RbMnFe2Cl8 [C2/m] by r²SCAN+U+rVV10 → average volume per atom 27 Å3/atom
ternary skutterudite Co2Ge3Te3 by r2SCAN → average volume per atom 21 Å3/atom
ZrMnZn11 [C2/m, #12] by r2SCAN → average volume per atom 15 Å3/atom
Rb4RuO5 [C2, #5] by r2SCAN → average volume per atom 20 Å3/atom
BaCeNiS3 [Cmcm, #63] by r2SCAN → average volume per atom 23 Å3/atom
Mo2IrB2 [P4/mbm, #127] by r2SCAN → average volume per atom 11 Å3/atom [expt.: Mo2IrB2 (Pnnm): volume = 11.20 Å³/atom (diffraction)]
Ca2Pt2Sn [Immm, #71] by r2SCAN → average volume per atom 23 Å3/atom
LaNd3Al4O12 [R32, #155] by r2SCAN → average volume per atom 11 Å3/atom
Fr2SiTe4 [C2/m, #12] by r²SCAN+rVV10 → average volume per atom 44 Å3/atom
YbZnN [P4/nmm] by r2SCAN → average volume per atom 14 Å3/atom
Au2ZnAl [C2/m, #12] by r2SCAN → average volume per atom 16 Å3/atom
Mo4Rh3Pt2 [C2/m, #12] by r2SCAN → average volume per atom 15 Å3/atom
FrPbSn [P4/nmm] by r2SCAN → average volume per atom 43 Å3/atom
C14H19NO [C2, #5] by r²SCAN+rVV10 → average volume per atom 8 Å3/atom
TiNbSe4 [P2/m, #10] by r²SCAN+rVV10 → average volume per atom 23 Å3/atom
Ti3Ni4 [R-3] by r2SCAN → average volume per atom 13 Å3/atom [expt.: volume = 13.03 Å³/atom (293 K, diffraction)]